DFT results

Formula; Symmetry; System; Theory; Remark; Result; expt.
(010)-oriented MgBeCd2Te4 surface; Cm, #8; 4.4 Å thick layer; hybrid DFT (HSE06); -; electron affinity 2.88 eV; -
NbS2; -; P_S in a sheet, 1/24 substitution; MACE-MPA-0 (machine-learned potential); doubtful: the cells may differ in a second way, such as a distortion that only some of them made, so their differences needn't come from the stated change; substitution energy E_sub 1.43 eV; -
YTe2; P4/nmm; -; DFT (PBEsol); -; calculated bandgap energy 0.00 eV; -
(110)-oriented Ti2VSn surface; P4/mmm, #123; 9.3 Å thick layer; PET-OMat-S (machine-learned potential); -; surface formation energy 1.46 J/m^2; -
In2MnHf2S6; C2/m, #12; -; DFT (PBEsol); -; average volume per atom 22.6 Å³/atom; -
Nb4NiP; P4/mcc, #124; -; vdW-DF3-opt2; -; near-Fermi-level density of states (DOS, window half-width ≈ 0.4 eV) 0.861 states/eV per atom; -
(110)-oriented VCo8 surface; I4/mmm, #139; 10.4 Å thick layer; DFT (r2SCAN); doubtful; net spin moment 1.35 μ_B/atom; -
CaMgSbI; R-3m; sheet, 2 layers; HSE12+SOC; -; calculated bandgap energy 2.08 eV; -
ZrGeO4; P4/nbm, #125; -; SevenNet-l3i5 (machine-learned potential); doubtful: the cell and its end members may not have kept one structure; excess enthalpy over a mechanical mixture of Pbcn GeO2 and Pbcn ZrO2 -20.56 meV atom⁻¹; -
MnSb2S4; P-1; Cl substituting for S (site 2 of 4), 1 in 16; PBEsol+DMFT; not the ground state; "largest lasting magnetic moment of any d shell in the paramagnetic regime 4.793 μ_B; largest instantaneous d-shell magnetic moment 4.816 μ_B"; -
H4MnAs3NS6; R3, #146; O_N, 1/4 substitution; PBE0; doubtful: the k-mesh, or the interpolation on it, may be too coarse; calculated widest band gap in the vicinity of the Fermi level 2.383 eV; undoped H4MnAs3NS6 (R3): band gap 2.08 eV (optical absorption edge)
Sr2Au3Ag; Cm; -; hybrid DFT (HSE06); -; calculated bandgap energy 0.00 eV; -
SnHfNb2S8; P2/m, #10; neutral Sn_S (next to 1 Nb and 2 Sn), vs. pure elements, 24 atoms/cell; r²SCAN+D3(BJ); -; formation energy E_f 1.66 eV; -
Hf4NbC5; I4/m, #87; W_Nb, 1/4 substitution; HISS; -; near-Fermi-level density of states (DOS, window half-width ≈ 0.4 eV) 0.164 states/eV per atom; -
(100)-oriented KGdPdO3 surface; C2/m, #12; 18.8 Å thick layer; DFT (PBEsol); -; net spin moment 1.17 μ_B/atom; -
(100)-oriented NiIn3 surface; P4_2/mnm, #136; 13.5 Å thick layer; hybrid DFT (HSE06); -; near-Fermi-level density of states (DOS, window half-width ≈ 0.2 eV) 0.407 states/eV per atom; -